Calculated properties

GGA-PBE gives the (010) surface of FeCo (Cmmm) (16.2 Å film) a net moment of 2.2 μB/atom.

GGA-PBE predicts that a (100) slab of Ni2MnGa (I4/mmm, tetragonal) (7.5 Å film) has a net moment of 1.1 μB/atom.

PBE+U gives a (110)-oriented film of ZnO (about 10 Å thick, with Ni for the outermost Zn) a net moment of 0.3 μB/atom.

GGA-PBEsol predicts that a (001) slab of Cr3S4 (C2/m, monoclinic) (5.2 Å film) (remark: not the ground state) has a net moment of 0.2 μB/atom.

GGA-PBE gives a (001) slab of eta-Fe2C (5.6 Å film) a net moment of 1.2 μB/atom.

RPBE gives a (10-10) slab of RhCo2 (P-3m1, trigonal) (11.3 Å film) a net moment of 1.4 μB/atom.

LDA gives a sheet of CrPS4 (C2/m) (2 layers) a net moment of 0.5 μB/atom.

LDA (VWN) predicts that FeCl2 (R-3m, rhombohedral) has a net moment of 1.3 μB/atom. As measured, it has a saturation moment per atom of 1.467 μB (single crystal, in a saturating field, 4.2 K, saturation magnetisation above the metamagnetic transition).

GGA-PBE gives Ba2MnO3 (C2/c, monoclinic) (remark: not the ground state) a net moment of 0.8 μB/atom.

GGA-PBEsol predicts that Mo3Ru3Co (R3m, rhombohedral) has a net moment of 0.1 μB/atom.

GGA-PBE gives NiCr2Te4 (C2/m) a net moment of 0.8 μB/atom.

GGA-PBEsol predicts that the (11-20) surface of Co2Al (P-3m1) (7.9 Å film) has a net moment of 0.7 μB/atom.

GGA-PBE gives a (010)-oriented film of FeTe2 (about 9 Å thick, with S for the outermost Te) a net moment of 0.1 μB/atom.

GGA-PBEsol gives VPtSi (F-43m, cubic) a net moment of 0.3 μB/atom.

GGA-PBEsol gives a (010) slab of NaCoO2 (Pmmn, orthorhombic) (6.5 Å film) a net moment of 0.5 μB/atom.

WC gives a (111) slab of Ni (6.0 Å film) (remark: doubtful) a net moment of 0.7 μB/atom.

r²SCAN+rVV10 predicts that a (001) slab of SrNiO2 (Cmcm, orthorhombic) (5.6 Å film) has a net moment of 0.3 μB/atom.

LDA predicts that a (001) slab of NaCl-type GdSb (9.2 Å film) has a net moment of 3.5 μB/atom.

LDA gives Fe6Sn2GeSi3 (P-6m2, hexagonal) a net moment of 0.5 μB/atom.

BLYP gives a (110) slab of FeCo2NiB2 (Fmm2, orthorhombic) (7.2 Å film) a net moment of 0.8 μB/atom.

r²SCAN+rVV10 predicts that a 2D form of VSnS4 (C2/m, monoclinic) (1 layer) has a net moment of 0.2 μB/atom.

LDA predicts that a (001)-oriented film of TiSe (about 9 Å thick, with S for the outermost Se) has a net moment of 0.1 μB/atom.

GGA-PBE predicts that a (110) slab of HfVO4 (I41md, tetragonal) (9.5 Å film) has a net moment of 0.2 μB/atom.

GGA-PBEsol gives a (110) slab of fct CoPt (11.3 Å film) a net moment of 1.1 μB/atom.